high-temperature clinoenstatite (MgSiO3), at p = 2.5 GPa | PBEsol | average volume per atom 10.6 Å³/atom [experimental value: MgSiO3 (Pbca) at ambient pressure: volume 10.43 Å³/atom (diffraction)]
PbHgSSe in P4/mmm | PBEsol | E_f -0.29 eV per atom
LiCoF4 in P21/c, uniaxial strain ∥ [100]: +1% | RPBE (remark: not the ground state) | largest atomic spin magnetic moment 3.105 Bohr magnetons [experimental value: LiCoF4 (P21/c): ordered moment 3.62 μB (for Co, at 2 K, by neutron diffraction, on a powder)]
PtCu4 in R-3m | AM05 (remark: doubtful: it includes the strain energy of another functional's geometry) | E_f -0.04 eV per atom
otavite (CdCO3) in R-3c, biaxially strained by -0.75% in the (10-10) plane | PBEsol | electron band mass 0.59 m₀
Ge2S3Se in P3m1 | rSCAN (remark: doubtful: it includes the strain energy of another functional's geometry) | E_f -0.21 eV per atom
MgNi3O4 in R-3m, at p = 3 GPa | MACE-MPA-0 (machine-learned potential) | average volume per atom 9.5 Å³/atom
GeSi2 in P-3m1 | PBEsol (remark: doubtful: the gap is so narrow that the bands may be inverted) | electron band mass 0.27 m₀
CoPt in P63/mmc, collinear AFM, moments changing sign from one (10-10) plane to the next | WC | magnetic moment per atom 0.00 μB per atom [experimental value: CoPt (tetragonal, P4/mmm): saturation moment per atom 1.18 μB]
Cd2HgS3 in Imm2, biaxially strained by -0.75% in the (001) plane | MACE-MPA-0+D3(BJ) (machine-learned potential) | frequency of the lowest Γ-point optical mode (negative values denote imaginary frequencies) 28.32 cm^-1
layered LiCoO2 in R-3m | PBE | calculated density 4.956 g/cc | mean NN distance 1.977 Å | unit-cell parameter a 2.848 Å | cell parameter along the c axis 14.01 Å | avg. NN distance at the Co site (6 neighbors) 1.933 Å [experimental value: density 5.05 g/cm³ (layered rhombohedral), a = 2.816, c = 14.053 Å (layered rhombohedral, hexagonal setting, powder XRD)]
ZnGeN2 in R3m, +0.75% shear strain between [11-20] and [1-100] | PBE (remark: without LO-TO splitting) | highest Γ-point phonon frequency 741 cm^-1 [experimental value: unstrained ZnGeN2 (Pna21): highest zone-centre phonon 785.9 cm⁻¹ (single crystal, polarized micro-Raman)]
ZnS in P3m1 | PBEsol | unit-cell parameter a 3.787 Å | cell parameter along the c axis 30.95 Å | calculated density 4.209 g/cc | mean NN distance 2.319 Å | shortest Zn–neighbor distance in the first coordination shell 2.318 Å | largest Zn–ligand distance in the first coordination shell 2.324 Å [experimental value: ZnS (wurtzite, P63mc): density 4088 kg/m³ (298 K)]
ScAgO3 in P63cm | TPSS | calculated electronic band gap 0.00 eV
HfZr3O8 in P-4m2 | r2SCAN | electron band mass 0.90 m₀
Mn3Co3Pt2 in P4mm, +2% (001) biaxial strain, out-of-plane dimension fixed | rVV10 (remark: not the ground state) | magnetic moment per atom 2.06 μB per atom